Calculated properties

With LDA, we obtain for cubic In4P3N [P-43m] a bulk modulus of 82 GPa.

Calculations on trigonal Sn2ZnTe3 [P-3m1] with optB86b-vdW (remark: doubtful) yield a density of states within about 0.2 eV of the Fermi level of 0.220 states/eV per atom.

With PBE, we obtain for orthorhombic BaCaSn2O6 [Imm2] (in the unit cell of BaCaTi2O6) a mean distance to the nearest neighbour of 2.122 Å and a mean distance from the Sn site to its 6 nearest neighbours of 2.052 Å.

Calculations on trigonal NaLi5P2 [P3m1] with AM05 (remark: doubtful: it includes the strain energy of another functional's geometry) yield a formation energy of -0.58 eV/atom.

Calculations on Li3AgCl3Br [I4mm] (+2% uniaxial strain along [110], other dimensions held) with PBE+D3 yield an energy relative to the unstrained cell of 1.408 meV/atom and a uniaxial stress, positive in tension of 1.150 GPa.

With PBEsol, we obtain for La2Ni2I [P-6m2] (-2.25% biaxial strain in the (11-20) plane) a lattice constant a of 4.023 Å, a lattice constant c of 8.510 Å, a density of 7.095 g/cm³, a mean distance to the nearest neighbour of 2.775 Å, a shortest distance from I to its first shell of neighbours of 3.392 Å and a longest distance from I to its first shell of neighbours of 3.393 Å. When unstrained La2Ni2I (P-6m2) is measured, a = 4.139, c = 8.814 Å (296 K, X-ray diffraction).

With PBE0@PBE, we obtain for α-cristobalite SiO2 [P41212] a calculated band gap of 8.09 eV. When SiO2 (phase not stated) is measured, the band gap is 8.95 eV.

Calculations on tetragonal Ba2RuTaO6 [P4/mmm] (+1% biaxial strain parallel to (001)) with SCAN yield a density of states within about 0.2 eV of the Fermi level of 0.464 states/eV per atom and a largest spin moment on one atom of 0.000 μB.

With PBEsol, we obtain for tetragonal NbNi9Al2 [P4/mmm] (-1.5% uniaxial deformation along [100]) a lattice constant c of 10.62 Å, a density of 8.368 g/cm³, a mean distance to the nearest neighbour of 2.482 Å, a shortest distance from Nb to its first shell of neighbours of 2.511 Å, a longest distance from Nb to its first shell of neighbours of 2.551 Å and a mean transverse strain of 0.566 %.

With r2SCAN+rVV10, we obtain for a sheet of NiC2N2S2 an ionization energy of 5.70 eV.

With r²SCAN, we obtain for hexagonal LiCuS [P63/mmc] (+2% biaxial strain parallel to (0001)) (remark: without LO-TO splitting) a highest zone-center phonon frequency of 356 cm-1.

With PBE, we obtain for TaO2F [P42/mmc] a volume of 15.4 Å³/atom.

Calculations on rhombohedral Nb2S2TeSe [R3m] (+0.75% biaxial strain parallel to (0001)) with PBE+D3(BJ) yield a density of states within about 0.4 eV of the Fermi level of 0.742 states/eV per atom and a mean in-plane stress, positive in tension of 1.556 GPa.

With PBE, we obtain for rhombohedral CdZnO2 [R3m] (+1% biaxial strain parallel to (11-20)) a strain normal to the (11-20) plane of -1.076 %.

With LDA, we obtain for trigonal ScAl4GaN6 [P3m1] a density of 3.863 g/cm³, a mean distance to the nearest neighbour of 1.902 Å, a lattice constant a of 3.157 Å, a lattice constant c of 15.27 Å and a mean distance from the Sc site to its 4 nearest neighbours of 2.020 Å.

Calculations on orthorhombic GeTiO4 [Cmmm] with PBEsol (remark: doubtful) yield a mean electronic relative permittivity of 5.975.

With PBEsol, we obtain for CoNi3Si8 [Cmmm] (+4.5% uniaxial strain along [010], other dimensions held) a mean distance to the nearest neighbour of 2.334 Å, a shortest distance from Co to its first shell of neighbours of 2.321 Å and a longest distance from Co to its first shell of neighbours of 2.331 Å.

With PBE0@PBE, we obtain for wurtzite GaP [P63mc] (-0.8% biaxial strain in the (10-10) plane) a calculated band gap of 2.63 eV. As measured, GaP (P63mc) has a band gap of 2.19 eV (nanostructure, film, 10 K, photoluminescence excitation).

Calculations on 8H-SiC [P63mc] with PET-MAD-S 1.6 (machine-learned potential) yield a volume of 10.3 Å³/atom. When it is measured, the volume is 10.34 Å³/atom (8-layer polytype, diffraction).

Calculations on hexagonal HfTaN2 [P-6m2] with PBE yield a formation energy of -1.38 eV/atom.

With MACE-MPA-0 (machine-learned potential), we obtain for antiperovskite La3InN [Pm-3m] a lowest optical phonon at the zone centre (negative if imaginary) of 43.40 cm⁻¹.

Calculations on triclinic Cs2SiTe4 [P-1] with PBE+D3(BJ) (remark: doubtful) yield a hole mass (harmonic mean over directions) of 0.598 m_e.

Calculations on monoclinic Ru2PdNiSi4 [Pm] with PBEsol yield a mean distance from the Ru site to its 10 nearest neighbours of 2.608 Å.

Calculations on tetragonal Pb2BiNbO6 [P4/mmm] with optB86b-vdW yield a calculated band gap of 0.00 eV.

Calculations on Pb2STe [R-3m] with optB88-vdW yield a volume of 32.2 Å³/atom.

Calculations on orthorhombic SiGe [Pmna] (-3% biaxial strain parallel to (001), zero out-of-plane strain) with PBEsol (remark: doubtful: the gap is so narrow that the bands may be crossed or inverted) yield a calculated smallest direct gap of 0.436 eV.

Calculations on trigonal LiInS2 [P3m1] with PET-MAD-S 1.6 (machine-learned potential) yield a bulk modulus of 37 GPa.

With HSE06@PBE, we obtain for a sheet of SnCdS2 (on the lattice of SnCdSe2) a calculated smallest direct gap of 2.458 eV.

Calculations on tetragonal LiCu4PAs2 [P4/mmm] (under 16 GPa) with PBEsol yield a lattice constant a of 3.305 Å, a lattice constant c of 11.11 Å, a density of 6.046 g/cm³, a mean distance to the nearest neighbour of 2.274 Å, a shortest distance from As to its first shell of neighbours of 2.230 Å and a longest distance from As to its first shell of neighbours of 2.390 Å.

With GFN1-xTB (tight binding), we obtain for rhombohedral In6AlP5As2 [R3m] a lowest optical phonon at the zone centre (negative if imaginary) of 21.99 cm⁻¹.

With PBEsol, we obtain for stannite Cu2ZnGeSe4 [I-42m] (-1.5% biaxial strain parallel to (001)) a lattice constant a of 5.479 Å, a lattice constant c of 11.30 Å, a density of 5.686 g/cm³, a mean distance to the nearest neighbour of 2.381 Å, a shortest distance from Ge to its first shell of neighbours of 2.414 Å and a longest distance from Ge to its first shell of neighbours of 2.414 Å. Experiment gives unstrained Cu2ZnGeSe4 (stannite, I-42m) a = 5.61, c = 11.047 Å (300 K). Experiment gives unstrained Cu2ZnGeSe4 (tetragonal stannite, I-42m) a density of 5.54 g/cm³ (calculated from X-ray cell).

With PBE, we obtain for trigonal YGaN2 [P3m1] (in the unit cell of InGaN2) an elastic constant C33 of 254.6 GPa, an elastic constant C44 of 5.88 GPa and a Poisson's ratio (Hill average) of 0.433.